Calculated properties

According to HSE06 hybrid DFT, NiW₂ [Cmmm] (on the lattice of W2Mo) has a calculated band gap of 0.00 eV.

At the PET-OMat-S (machine-learned potential) level, Ag₄BiSn [P4/mmm] (remark: without LO-TO splitting) shows a top optical phonon of 129 cm-1.

According to DFT (PBEsol), ZnHg2O3 [Cc] has a density of 9.495 g/cm³, a lattice constant b of 11.15 Å and a mean distance from Hg to its 4 nearest neighbours of 2.278 Å.

At the SCAN0 level, As₃Be₂Ge₂P [C2] shows a calculated band gap of 2.12 eV.

According to PET-OMat-S (machine-learned potential), AlLuO₈Ta₂ [Imm2] has a lowest optical phonon at the zone centre (negative if imaginary) of 40.76 cm⁻¹.

According to PET-OMat-S (machine-learned potential), Ge₂NiPtTi₂ [P4̄m2] has an elastic constant C44 of 81.75 GPa, a Poisson's ratio (Hill average) of 0.292, a longitudinal speed of sound in a polycrystal of 5.321 km/s, a transverse speed of sound in a polycrystal of 2.881 km/s and an elastic Debye temperature of 375.4 K.

According to r2SCAN meta-GGA, Ga₅IrTa [P4/mmm] has an energy of formation of -0.21 eV/atom.

According to PET-OMat-S (machine-learned potential), LaCoZn [P-6m2] has a volume of 20.9 Å³/atom.

At the HSE12 level, Al₅GaSb₆ [C222] shows a calculated band gap of 1.75 eV.

According to HSE06 hybrid DFT, Al₄As₂NP [P4̄2m] has a lattice constant a of 5.276 Å, a lattice constant c of 5.283 Å, a density of 3.418 g/cm³, a mean distance to the nearest neighbour of 2.150 Å, a shortest distance from N to its first shell of neighbours of 2.003 Å and a longest distance from N to its first shell of neighbours of 2.003 Å.

According to rMS-RPBEl, Ir₂Ti₂Y [Fmmm] has a volume of 19.2 Å³/atom.

According to r2SCAN meta-GGA, Ge₂Si₅Sn [Pmm2] (-3.6% biaxial strain in the (100) plane) has a lattice constant a of 4.068 Å, a lattice constant b of 3.839 Å, a lattice constant c of 10.89 Å, a density of 3.947 g/cm³, a mean distance to the nearest neighbour of 2.373 Å and a shortest distance from Ge to its first shell of neighbours of 2.359 Å.

According to r2SCAN meta-GGA, FeSi [P6/mmm] (remark: without LO-TO splitting) has a top optical phonon of 459 cm-1. When FeSi (cubic B20, P213) is measured, the highest zone-centre phonon is 454 cm⁻¹ (single crystal, 4 K, far-infrared reflectivity).

At the r2SCAN meta-GGA level, PtSiTi [F4̄3m] shows an energy of formation of -1.06 eV/atom.

According to HSE06 hybrid DFT, ScPb2NbO6 [Amm2] has a calculated band gap of 3.85 eV. Experiment gives ScPb2NbO6 (alloy, Pm-3m) a band gap of 3.2 eV (optical absorption edge).

According to HSE06 hybrid DFT, AuCuSn [I4/mmm] (+1.5% biaxial strain in the (001) plane) (remark: without LO-TO splitting) has a top optical phonon of 170 cm-1.

According to BLYP, Mo₂Ni₆Ru₃W [C2/m] has a density of states within about 0.4 eV of the Fermi level of 0.905 states/eV per atom.

At the HSE06 hybrid DFT level, Be₃HgTe₄ [P4̄3m] shows a calculated smallest direct gap of 1.770 eV.

At the mTASK level, CrCu₂S₄ [P4̄2m] (remark: doubtful) shows a hole mass (harmonic mean over directions) of 0.755 m_e.

According to HSE06 hybrid DFT, AsGeK [P3m1] has a calculated smallest direct gap of 0.755 eV.

According to DD-RSH-CAM, Be₂HgS₄Zn [Cm] has a calculated band gap of 3.31 eV.

At the DFT (PBEsol) level, AlInNi₂Pt₂Ti₂ [P4̄m2] (+0.5% uniaxial strain along [001]) shows a density of states within about 0.2 eV of the Fermi level of 0.805 states/eV per atom, an energy relative to the unstrained cell of 0.074 meV/atom and a uniaxial stress, positive in tension of 0.251 GPa.

At the r2SCAN+D3(BJ) level, Mo2ReSSe5 [Cm] (remark: without LO-TO splitting) shows a top optical phonon of 387 cm-1.

At the DFT (PBEsol) level, As₃Ge₂PPb₂ [C2] (on the lattice of Cd2Ge2PAs3) shows a density of states within about 0.2 eV of the Fermi level of 0.180 states/eV per atom.